Computed values

As measured, O3TiY (phase not stated) has a band gap of 1.0 eV (Mott insulating phase, approximate). According to PBEsol, O3TiY (R3c, rhombohedral) has a theoretical E_gap of 0.00 eV. According to BEEF-vdW, ordered NbPd2In0.5Ga0.5 (Pmmm, orthorhombic) has a theoretical E_gap of 0.00 eV. At the HSE06 level, KTe2Y (R-3m, rhombohedral) shows a theoretical E_gap of 2.04 eV. At the PBEsol+SOC level, Fe2LaSi (R-3m, rhombohedral) shows a theoretical E_gap of 0.00 eV. In the lab, BFe (Pnma) shows a band gap of 0 eV (a metal, no gap). At the HISS level, BFe (P-6m2, hexagonal) shows a theoretical E_gap of 0.00 eV. According to r²SCAN, a free-standing 2D crystal of CNb2Se2 (P-3m1, trigonal) (layer number N = 1) has a theoretical E_gap of 0.00 eV. According to HSE12, a rock salt PuSb(001) slab (12.3 Å thick film) has a theoretical E_gap of 0.00 eV. At the HSE06 level, an ordered Sn0.5Si2Ge1.5C(100) slab (Imm2, orthorhombic) (7.0 Å thick film) shows a theoretical E_gap of 0.67 eV. According to HSEsol, a BiGaGe2(110) slab (I-42d, tetragonal) (10.6 Å thick film) has a theoretical E_gap of 0.00 eV. At the PBEsol level, Au3MnNi6Pd2 (Pmm2, orthorhombic) shows a theoretical E_gap of 0.00 eV. At the HSE06 level, AlBCu2Se4 (I-4, tetragonal) shows a theoretical E_gap of 2.64 eV. At the HSE06 level, an AlCoNiTa(110) slab (F-43m, cubic) (8.3 Å thick film) shows a theoretical E_gap of 0.00 eV. In experiments on bulk Pb3Yb (L1_2, Pm-3m), the band gap is 0 eV (a metal, no gap). According to HSE06, a Pb3Yb(111) slab (Pm-3m, cubic) (8.3 Å thick film) has a theoretical E_gap of 0.00 eV. At the HSE06 level, TaVB4 (P6/mmm) shows a theoretical E_gap of 0.00 eV. According to optB86b-vdW, a free-standing 2D crystal of Mo3S5Te (Cm, monoclinic) (layer number N = 1) has a theoretical E_gap of 1.67 eV. At the PBEsol level, a (001) film of Cu3V2O8 (about 12 Å thick) shows a theoretical E_gap of 0.00 eV. According to HSE06, the (010) surface of Pb3SnSe4 (C2/m) (8.6 Å film) has a theoretical E_gap of 1.44 eV. According to HISS+SOC, Al2GaIr2La2 (C2/m, monoclinic) has a theoretical E_gap of 0.00 eV. At the TASK level, a BBrMg2N2(010) slab (C2/c, monoclinic) (9.9 Å thick film) shows a theoretical E_gap of 4.39 eV. As measured, bulk NTa (ε, hexagonal, P-62m) has a band gap of 0 eV (a metal, no gap). According to HSE06, a NTa(110) slab (I41md, tetragonal) (13.3 Å thick film) has a theoretical E_gap of 0.80 eV. As measured, BiNaO8W2 (alloy, I41/a) has a band gap of 3.6 eV (10 K, optical transmission). According to r²SCAN, BiNaO8W2 (C2/m, monoclinic) has a theoretical E_gap of 3.20 eV. According to PBEsol, an ordered Sc0.5Ga0.25Al0.25N(010) slab (C2/m, monoclinic) (4.6 Å thick film) has a theoretical E_gap of 0.67 eV. According to r²SCAN, a Rh2YZn2(100) slab (P4/mbm, tetragonal) (14.4 Å thick film) has a theoretical E_gap of 0.00 eV. At the WC+SOC level, a GaInTe(11-20) slab (P3m1, trigonal) (10.4 Å thick film) shows a theoretical E_gap of 0.00 eV. According to r²SCAN, CaCuNSr (Cmcm, orthorhombic) has a theoretical E_gap of 0.00 eV. According to vdW-DF-cx, an ordered In0.5Al1.5NP(11-20) slab (P3m1, trigonal) (8.8 Å thick film) has a theoretical E_gap of 0.52 eV. At the r2SCAN+D3(BJ)-ATM level, a Ce2N2Se(10-11) slab (P-3m1, trigonal) (12.1 Å thick film) shows a theoretical E_gap of 1.10 eV. At the evGW0@r2SCAN level, an ordered BaSe0.5Te0.5(001) slab (Pmmn, orthorhombic) (9.6 Å thick film) shows a theoretical E_gap of 3.50 eV. Measurements on CsMgI3 (P63/mmc) find a band gap of 4.8 eV (CsNiCl3 type, approximate value). At the PBEsol level, CsMgI3 (P63/mmc) shows a theoretical E_gap of 3.03 eV. At the HSE06 level, BeNaP (P63/mmc, hexagonal) shows a theoretical E_gap of 2.16 eV. According to GW (G0W0 from r2SCAN), GeMg2O8Sn2 (C2, monoclinic) has a theoretical E_gap of 5.01 eV. According to r²SCAN, P2ScZr (P4/mmm, tetragonal) has a theoretical E_gap of 0.00 eV.